First-principles data

DFT-PBE run on DyNiB4 in No. 139 finished: lattice constant a = 7.526 Å, lattice constant c = 8.509 Å; vs experiment: a = 7.536, c = 8.522 Å (298 K)
GFN1-xTB (tight binding) run on Al5P2As3 in No. 119, under uniaxial strain of +2% in the [100] direction finished: energy relative to the unstrained cell = 2.256 meV/atom, uniaxial stress, positive in tension = 1.651 GPa
PBE0@PBE run on TaNbO5 in No. 11, under uniaxial strain of +2.4% in the [010] direction finished: calculated smallest direct gap = 4.455 eV
LDA (VWN) run on zirconium ditelluride in No. 164, (0001) in-plane biaxial strain of +0.75% finished: density of states within about 0.2 eV of the Fermi level = 0.336 states/eV per atom, mean Fermi velocity = 5.150 10⁵ m/s
DFT-PBE run on Li8Te3O in No. 221 finished: energy of formation = -1.08 eV/atom
DFT-PBEsol run on CoRu3Si8 in No. 47 finished: density of states within about 0.4 eV of the Fermi level = 0.383 states/eV per atom
DFT-PBE run on SrAuSi3 in I4mm finished: lattice constant a = 4.431 Å, lattice constant c = 10.04 Å, density = 6.215 g/cm³, mean distance to the nearest neighbour = 2.688 Å; vs experiment: a = 4.409, c = 9.947 Å
DFT-PBEsol run on Fe2PtNi in No. 47, (010) in-plane biaxial strain of +3% finished: longest distance from Pt to its first shell of neighbours = 2.688 Å, strain normal to the (010) plane = -3.337 %
DFT-PBE run on In3P2Sb in No. 156 (remark: doubtful) finished: elastic constant C44 = 21.89 GPa, Poisson's ratio (Hill average) = 0.310, Vickers hardness (empirical estimate) = 3.244 GPa, longitudinal speed of sound in a polycrystal = 3.967 km/s, transverse speed of sound in a polycrystal = 2.083 km/s, elastic Debye temperature = 224.4 K
DFT-PBEsol run on TiBiFe2O6 in R3, +1.6% uniaxial strain along [1-100] (remark: not the ground state) finished: lattice constant a = 5.346 Å, lattice constant c = 14.11 Å, density = 6.705 g/cm³, mean distance to the nearest neighbour = 1.977 Å, shortest distance from Fe to its first shell of neighbours = 1.942 Å, mean transverse strain = -0.621 %
rigid-ion Morse (force field) run on SrAl2ZrO6 in No. 155 (remark: without LO-TO splitting) finished: top optical phonon = 903 cm-1
HSE06@PBE run on NaAgH2O2 in No. 28, (010) in-plane biaxial strain of +2.4% finished: calculated band gap = 2.70 eV
mBJ run on MgZn2Te3 in No. 44, (001) biaxial strain, ε∥ = +3%, ε⊥ = 0 finished: hole mass (harmonic mean over directions) = 0.394 m_e
WC run on Mn6AlGaC2 in P4/mmm (remark: doubtful: it includes the strain energy of another functional's geometry) finished: energy of formation = -0.20 eV/atom
DFT (LDA) run on tetragonal BaTiO3 in P4mm (remark: without LO-TO splitting) finished: top optical phonon = 505 cm-1; vs experiment: highest zone-centre phonon 515 cm⁻¹ (single crystal, Raman)
DFT-PBE run on Ta2Nb4C3N3 in No. 156 finished: volume = 10.9 Å³/atom